- cubic InNi3 (Pm-3m): GW (G₀W₀@PBEsol) calculated band gap 0.00 eV [lab value: InNi3 (P63/mmc): band gap 0 eV (a metal, no gap)]
- cubic Ti3Ge (Pm-3n): LDA (remark: without LO-TO splitting) top optical phonon 324 cm⁻¹
- Ra3Sr3Te2O4 (P-1): mBEEF (remark: doubtful: it includes the strain energy of another functional's geometry) energy of formation -2.41 eV per atom
- rhombohedral ordered MgIn0.5Ga1.5O4 (R-3m): r2SCAN density 5.416 g/cm³, mean distance to the nearest neighbour 2.000 Å, lattice constant a 5.958 Å, lattice constant c 14.97 Å, mean distance from the Mg site to its 4 nearest neighbours 1.993 Å
- Hf2TiO6 (P-3m1): HSE06+D3(BJ) energy of formation -3.19 eV per atom
- V3TaN (Pm-3m): PBEsol density of states within about 0.2 eV of the Fermi level 1.059 states/eV per atom, Drude plasma energy (mean over directions) 4.933 eV, resistivity times mean free path, ρλ (mean over directions) 7.453 10⁻¹⁶ Ω m²
- orthorhombic AlB2N3 (Imm2), under 20 GPa pressure: r2SCAN longest distance from B to its first shell of neighbours 1.601 Å, change in volume -5.666 %
- monoclinic TlRb5C2O6F2 (Pm): r2SCAN calculated smallest direct gap 4.401 eV
- tetragonal ordered Sc0.5In0.25Al0.25N (P4mm): HSE06 volume 11.0 Å³ per atom
- orthorhombic barium platinate (BaPtO3) (Cmcm), keeping the SrPtO3 lattice: mBJ calculated smallest direct gap 1.504 eV
- AgCuAl (Cc): PBEsol lowest optical phonon at the zone centre (negative if imaginary) 71.66 cm⁻¹, electron-phonon coupling constant λ 0.327, electrons' mean free path at 300 K 14.70 nm
- cubic Pd3Pt (Pm-3m), keeping the PtNi3 lattice: optB86b-vdW+SOC density of states within about 0.2 eV of the Fermi level 1.309 states/eV per atom